At the PW91 level, the (111) surface of cubic K2PtBr6 [Fm-3m] (17.3 Å film) shows an electron affinity χ of 5.02 eV.
According to PBE, the (010) surface of Al4PAs3 [Cm] (6.0 Å film) has an electron affinity χ of 5.05 eV.
According to PBE, rhombohedral scandium aluminum arsenide ScAlAs₂(112̄0) surface [R3̄m] (7.6 Å thick) has an electron affinity χ of 4.13 eV.
At the PBEsol level, the (010) surface of Al4P3As [Cm] (5.9 Å film) shows an electron affinity χ of 5.23 eV.
According to r2SCAN, hexagonal barium silver arsenide BaAgAs(112̄0) surface [P6₃/mmc] (4.5 Å thick) has an electron affinity χ of 2.44 eV.
Experimentally, CdTe (F-43m) has an electron affinity of 4.28 eV (p-type). At the HSE06@PBE level, the (110) surface of zinc-blende CdTe [F-43m] (13.6 Å film) shows an electron affinity χ of 3.59 eV.
At the LDA level, a 2D form of In₂GaSb₃Te₉ (remark: doubtful) shows an electron affinity χ of 4.86 eV.
According to PBEsol+D3, a Si dopant on a Sb site (3-fold site) in a sheet of Bi₂Sb₂SeTe₂S₃ (25% Si doping) has an electron affinity χ of 4.83 eV.
According to HSE06@PBE, orthorhombic ZrSi₃O₈(100) surface [Cmmm] (9.1 Å thick) has an electron affinity χ of 4.19 eV.
At the PBEsol level, monoclinic TiGe₂O₆(001) surface [C2] (5.9 Å thick) shows an electron affinity χ of 5.03 eV.
According to HSE06@PBE, the (110) facet of schiavinatoite (BNbO₄) (6.5 Å thick) has an electron affinity χ of 4.20 eV.
At the PBE level, orthorhombic ordered Ga₀.₆Al₀.₄As(100) surface [Imm2] (4.1 Å thick) shows an electron affinity χ of 3.63 eV.
At the r2SCAN level, the (11-20) surface of Al3PAs2 [P3m1] (5.9 Å film) shows an electron affinity χ of 5.10 eV.
As measured, PbSe (Fm-3m) has an electron affinity of 4.2 eV. According to PBE0@PBE, a 2D form of orthorhombic PbSe (lead(II) selenide) [Cmcm] (3 ML) has an electron affinity χ of 3.08 eV.
According to HSE06@PBE, a 2D form of hexagonal ordered AlSe₀.₅S₀.₅ [P6₃mc] (1L nanosheet) (remark: doubtful) has an electron affinity χ of 3.76 eV.
At the r2SCAN+D3(BJ) level, a sheet of ZrPt2Se3Te3 [Cm] (1 layer) (remark: doubtful) shows an electron affinity χ of 4.45 eV.
At the HSE06@PBE level, a 2D form of monoclinic SnGeSeTe [Pm] (1L nanosheet) (remark: doubtful) shows an electron affinity χ of 3.19 eV.
According to PBE0@PBE, tetragonal LaNO₄(110) surface [I4₁/amd] (5.0 Å thick) has an electron affinity χ of 2.22 eV.
At the WC level, the (110) surface of zinc-blende BeS [F-43m] (10.3 Å film) shows an electron affinity χ of 1.99 eV.
According to PBE, trigonal strontium magnesium hydride Sr₂MgH₆(101̄0) surface [P3̄m1] (9.4 Å thick) has an electron affinity χ of 1.22 eV.
According to PBEsol, trigonal ordered AlP₀.₅As₀.₅(112̄0) surface [P3m1] (9.8 Å thick) has an electron affinity χ of 3.97 eV.
In the lab, the (110) surface of ZnS (F-43m) shows an electron affinity of 3.8 eV ((110) face, photoemission ionisation energy minus band gap). According to PBE+D3(BJ), zinc-blende ZnS(110) surface (11.4 Å thick) has an electron affinity χ of 3.65 eV.
At the SCAN level, tetragonal indium gallium phosphide In₂GaP₃(100) surface [I4̄m2] (10.1 Å thick) shows an electron affinity χ of 4.20 eV.
According to r2SCAN, magnesium metagermanate ilmenite(0001) surface (18.3 Å thick) has an electron affinity χ of 1.59 eV.
According to PBE, the (110) surface of monoclinic GaAlO3 [C2/m] (11.6 Å film) has an electron affinity χ of 3.87 eV.
At the optB88-vdW level, a 2D form of monoclinic As₂Te₃ (arsenic tritelluride) [C2/m] (1L nanosheet) shows an electron affinity χ of 4.09 eV.
At the RPBE level, the (100) surface of SnGeSi [Ima2] (8.2 Å film, hydrogen-capped) shows an electron affinity χ of 3.44 eV.
According to LAK, orthorhombic ordered Hf₀.₅Zr₀.₅O₂(010) surface [Pmmn] (7.1 Å thick) has an electron affinity χ of 2.09 eV.
According to PBE, a (0001) surface slab of GeO₂ (germania) (approximately 10 Å thick) has an electron affinity χ of 4.93 eV.
According to HSE06+D3(BJ), the (11-20) surface of SrCaO2 [P-6m2] (8.5 Å film) has an electron affinity χ of 1.26 eV.
At the PBE+D3(BJ) level, a 2D form of hexagonal ordered In₀.₅Ga₀.₅Te [P6₃mc] (3 ML) (remark: doubtful) shows an electron affinity χ of 4.13 eV.
At the PBE level, orthorhombic scandium aluminum indium nitride Sc₄AlInN₆(010) surface [Pmmn] (9.4 Å thick) shows an electron affinity χ of 2.31 eV.